Compound; Symmetry; Case; experiment; Functional; Remark; Result
rhombohedral Mg3AlGaSe6; R3m, No. 160; -; -; OFR2; doubtful: the gap is so narrow that the bands may be inverted; CBM effective mass 0.18 m_0
BaMgPd2Cd2; P-3m1; -; -; DFT-HSE06; -; theoretical bandgap 0.00 eV
rhombohedral AuIrS2; R-3m, No. 166; uniaxial [0001] strain of +2%, laterally clamped; -; r2SCAN-L; -; "E_strained − E_unstrained 6.395 meV/atom; uniaxial stress (+ tensile, − compressive) 5.540 GPa"
SnPb2S2I2; C2/m; -; -; HISS; -; theoretical bandgap 1.61 eV
tetragonal CaAgMgSi2; I-4m2, No. 119; -; -; DFT-r2SCAN; -; cell volume per atom 19.8 Å³/atom
trigonal ordered Cd0.5Hg0.5S; P3m1, No. 156; 2/2 superlattice; -; DFT-PBEsol; doubtful; lattice contribution to the c-axis thermal conductivity at 300 K 1.588 W/mK
tetragonal HfTaInAl; P4mm, No. 99; -; -; MS2; doubtful; avg. Fermi velocity vF 4.233 10⁵ m/s
monoclinic Mg2Cd2Se3Te; Cm, No. 8; -; -; DFT-r2SCAN; doubtful; direction-averaged hole mass mh (harmonic mean) 0.412 m_0
monoclinic CsRb2Ir3S6; Cm, No. 8; -2% (001) biaxial strain; -; PET-MAD-S 1.6+D3(BJ) (machine-learned potential); -; "E_strained − E_unstrained 8.728 meV/atom; mean in-plane stress σ∥ (positive = tensile) -3.307 GPa"
cubic MgTaCu4; F-43m, No. 216; -; -; SevenNet-l3i5 (machine-learned potential); -; "shear modulus (VRH average) 51.18 GPa; Hill-averaged Young's modulus 136.1 GPa; c11 182.6 GPa; c12 108.3 GPa; c44 63.46 GPa; Voigt-Reuss-Hill Poisson ratio ν_VRH 0.330"
wurtzite beryllium sulphide; -; +2% (0001) biaxial strain; unstrained BeS (F-43m): band gap = 5.5 eV; DD-RSH-CAM; -; theoretical bandgap 5.45 eV
monoclinic ordered GaP0.4As0.6; Cm, No. 8; at a pressure of 6 GPa; GaP0.4As0.6 (alloy, F-43m) at ambient pressure: band gap = 1.91 eV (300 K); SCAN+rVV10; -; theoretical bandgap 1.46 eV